First-principles data

TiNbSi in I4/mmm, no. 139, keeping the HfTiSi lattice
functional: PBEsol
remark: without LO-TO splitting
highest-frequency Γ mode without LO–TO splitting: 357 cm^-1

Ba4Zr3PbO12 in Im-3m, +1.6% uniaxial strain along [111]
functional: SevenNet-l3i5 (machine-learned potential)
remark: without LO-TO splitting
highest-frequency Γ mode without LO–TO splitting: 726 cm^-1

AlNbTi6C4 in P-6m2, no. 187
functional: PBEsol
remark: without LO-TO splitting
highest-frequency Γ mode without LO–TO splitting: 674 cm^-1

MoWTaN3 in R3, no. 146
functional: PET-OMat-S (machine-learned potential)
remark: without LO-TO splitting
highest-frequency Γ mode without LO–TO splitting: 544 cm^-1

ScS in P6_3/mmc, no. 194
functional: PET-OMAD-S (machine-learned potential)
remark: without LO-TO splitting
highest-frequency Γ mode without LO–TO splitting: 309 cm^-1

NbTa2V3C6 in P-3m1, no. 164
functional: PBEsol
remark: without LO-TO splitting
highest-frequency Γ mode without LO–TO splitting: 710 cm^-1

WNiGa in P-62m
functional: PBEsol
remark: without LO-TO splitting
highest-frequency Γ mode without LO–TO splitting: 313 cm^-1

HPbSeCl in C2/m, no. 12, +1.5% biaxial strain parallel to (001)
functional: rVV10
remark: without LO-TO splitting
highest-frequency Γ mode without LO–TO splitting: 2258 cm^-1

InAl4AsSb4 in R3m, on the lattice of InGa4AsSb4
functional: r2SCAN
remark: without LO-TO splitting
highest-frequency Γ mode without LO–TO splitting: 358 cm^-1

NaY2AgSe4 in P2/m
functional: PBEsol
remark: without LO-TO splitting
highest-frequency Γ mode without LO–TO splitting: 217 cm^-1

ZnO in P3m1, no. 156, -2.4% biaxial strain parallel to (0001)
functional: r2SCAN
remark: without LO-TO splitting
highest-frequency Γ mode without LO–TO splitting: 587 cm^-1
experiment: unstrained ZnO (P63mc): highest zone-centre phonon 551.7 cm⁻¹ (single crystal, 10 K, inelastic neutron scattering)

SnGe in Imm2, no. 44
functional: SOGGA
remark: without LO-TO splitting
highest-frequency Γ mode without LO–TO splitting: 250 cm^-1